compound, symmetry, system, functional, result, experimental value
FePtNi, P3m1, under -1% of biaxial strain in the (0001) plane, GGA-PBE, cell length a 2.647 angstrom; lattice parameter c 6.408 angstrom, -
cubic PbF2, -, "point defect Si_Pb, 1/8 substitution", GGA-PBE, cell length a 6.114 angstrom; ⟨d⟩ from the doped site to its 8 NNs 2.764 angstrom; change in average atomic volume 6.152 %, -
CaCl2-type CaBr2, Pnnm, -, GGA-PBEsol, cell length a 6.506 angstrom; cell length b 6.851 angstrom; lattice parameter c 4.304 angstrom; density 3.460 g/cc; average nearest-neighbor distance ⟨d_NN⟩ 2.871 angstrom; shortest nearest-neighbor distance 2.871 angstrom, "a = 6.584, b = 6.871, c = 4.342 Å (diffraction, on the paper's own axes), density = 3.354 g/cm³ (C35)"
PbSiGe2, P3m1, -, GGA-PBE, cell length a 4.232 angstrom; lattice parameter c 14.07 angstrom; density 5.790 g/cc; average nearest-neighbor distance ⟨d_NN⟩ 2.532 angstrom; shortest nearest-neighbor distance 2.409 angstrom, -
AlZn, P-6m2, "point defect Ag_Al, 1/18 substitution", GGA-PBEsol, cell length a 2.787 angstrom; lattice parameter c 4.592 angstrom; ⟨d⟩ from the doped site to its 12 NNs 2.807 angstrom; change in average atomic volume -0.121 %, -
In3Al2NAs4, R3m, -, GGA-PBEsol, cell length a 4.029 angstrom; lattice parameter c 49.81 angstrom; density 5.066 g/cc; average nearest-neighbor distance ⟨d_NN⟩ 2.410 angstrom; shortest nearest-neighbor distance 2.156 angstrom, -
CrMnTe2, R3m, -, GGA-PBE, cell length a 4.422 angstrom; lattice parameter c 22.10 angstrom; density 4.821 g/cc; average nearest-neighbor distance ⟨d_NN⟩ 2.714 angstrom; shortest nearest-neighbor distance 2.703 angstrom, -
GaAlSb2, Pmc21, -, r²SCAN, cell length a 4.345 angstrom; cell length b 7.512 angstrom; lattice parameter c 7.158 angstrom; density 4.837 g/cc; average nearest-neighbor distance ⟨d_NN⟩ 2.660 angstrom; shortest nearest-neighbor distance 2.655 angstrom, -
β-TeO3, -, "point defect Cl_O, 1/24 substitution", GGA-PBE, cell length a 5.122 angstrom; lattice parameter c 13.46 angstrom; ⟨d⟩ from the doped site to its 2 NNs 2.401 angstrom; change in average atomic volume 5.254 %, -
GeSi7, R3m, "Mg substituting for Si (site 1 of 7), 1 in 28", GGA-PBEsol, cell length a 3.859 angstrom; lattice parameter c 38.40 angstrom; ⟨d⟩ from the doped site to its 4 NNs 2.559 angstrom; change in average atomic volume 1.378 %, -
Mg4AlSb, R-3m, -, GGA-PBEsol, cell length a 4.688 angstrom; lattice parameter c 23.65 angstrom, -
TiHfCN, R3m, -, r²SCAN, cell length a 3.144 angstrom; lattice parameter c 15.37 angstrom, -
chalcopyrite LiGaTe2, I-42d, -, GGA-PBEsol, cell length a 6.319 angstrom; lattice parameter c 11.76 angstrom; density 4.693 g/cc; average nearest-neighbor distance ⟨d_NN⟩ 2.649 angstrom; average distance d_avg from Ga to the 4 nearest atoms 2.623 angstrom, "a = 6.338, c = 11.701 Å (chalcopyrite, 300 K, powder XRD)"
YSc3InN5, I4mm, "Mg substituting for Y, 1 in 5", GGA-PBEsol, cell length a 3.234 angstrom; lattice parameter c 22.90 angstrom; ⟨d⟩ from the doped site to its 6 NNs 2.293 angstrom; change in average atomic volume -1.303 %, -
ordered Ga0.5Al0.5P, Cm, -, GGA-PBE, "cell length a 20.16 angstrom; cell length b 3.887 angstrom; lattice parameter c 6.389 angstrom; ∠(a, c) of the conventional cell 90.00 °", -
Mg2PCl, P-6m2, -, GGA-PBEsol, cell length a 4.480 angstrom; lattice parameter c 5.162 angstrom, -